Calculated properties

PBE+D3 run on cubic Zn3P2 in Pn-3m finished: mean atomic volume = 18.0 Å³ per atom; vs lab value: Zn3P2 (P42/nmc): volume = 18.59 Å³/atom (diffraction)